Task: estimate the CHGNet 0.3.0 (machine-learned potential) result for VGaF6 in R-3 (on the lattice of NiGaF6) (remark: without LO-TO splitting).
Answer: top zone-centre optical mode 547 cm-1

Q: What does DFT (r2SCAN) give for ilmenite-type zinc metatitanate in R-3, #148 (remark: without LO-TO splitting)?
A: The top zone-centre optical mode is 705 cm-1.

Task: estimate the hybrid DFT (HSE06) result for CsKCd2SPo2 in Cm, #8 (+3.6% equibiaxial strain in (001), other strain components zero) (remark: without LO-TO splitting).
Answer: top zone-centre optical mode 282 cm-1

Q: What does DFT (r2SCAN) give for Ta4Nb4NiPd3 in I4mm, #107 (pressure: 1.5 GPa) (remark: without LO-TO splitting)?
A: The top zone-centre optical mode is 257 cm-1.

Task: estimate the DFT (r2SCAN) result for ordered PbS0.8Te0.2 in R-3m, #166 (remark: without LO-TO splitting).
Answer: top zone-centre optical mode 229 cm-1

Task: estimate the hybrid DFT (HSE06) result for Ta2MoIr in P4/mmm (remark: doubtful: differences from other cells or methods may come from unequal k-meshes, smearings or other settings; without LO-TO splitting).
Answer: top zone-centre optical mode 249 cm-1

Q: What does DFT-PBEsol give for CrB-type CaSi in Cmcm (-3% uniaxial strain along [100], other dimensions held) (remark: without LO-TO splitting)?
A: The top zone-centre optical mode is 389 cm-1.
When CaSi (Cmcm) is measured, the highest zone-centre phonon is 355.9 cm⁻¹ (film, micro-Raman at room temperature).

Q: What does DFT (r2SCAN) give for Cu2CdZrS2Se2 in Fmm2 (remark: without LO-TO splitting)?
A: The top zone-centre optical mode is 357 cm-1.

Q: What does DFT-PBEsol give for α-dimagnesium tricarbide (remark: without LO-TO splitting)?
A: The top zone-centre optical mode is 1743 cm-1.

Q: What does DFT (r2SCAN) give for cuprous aluminum chloride (CuAlCl4) in I-4, #82 (remark: without LO-TO splitting)?
A: The top zone-centre optical mode is 475 cm-1.

Task: estimate the DFT (r2SCAN) result for fluorite thorium oxide (pressure: 9 GPa) (remark: without LO-TO splitting).
Answer: top zone-centre optical mode 479 cm-1
As measured, ThO2 (Fm-3m) has a highest zone-centre phonon of 466 cm⁻¹ (by Raman spectroscopy, on a single crystal).

Q: What does vdW-DF3-opt1 give for 1T-hafnium(IV) selenide in P-3m1, #164 (remark: without LO-TO splitting)?
A: The top zone-centre optical mode is 216 cm-1.

Q: What does DFT-PBEsol give for Ta2NbC3 in Immm, #71 (remark: without LO-TO splitting)?
A: The top zone-centre optical mode is 644 cm-1.

Q: What does SevenNet-0+D3(BJ) (machine-learned potential) give for PbBrI in R-3m, #166 (pressure: 1 GPa) (remark: without LO-TO splitting)?
A: The top zone-centre optical mode is 124 cm-1.

Q: What does hybrid DFT (HSE06) give for Lu3GaAlN5 in I4mm, #107 (remark: without LO-TO splitting)?
A: The top zone-centre optical mode is 793 cm-1.

Q: What does DFT-PBEsol give for MgScPt in I4mm, #107 (remark: without LO-TO splitting)?
A: The top zone-centre optical mode is 334 cm-1.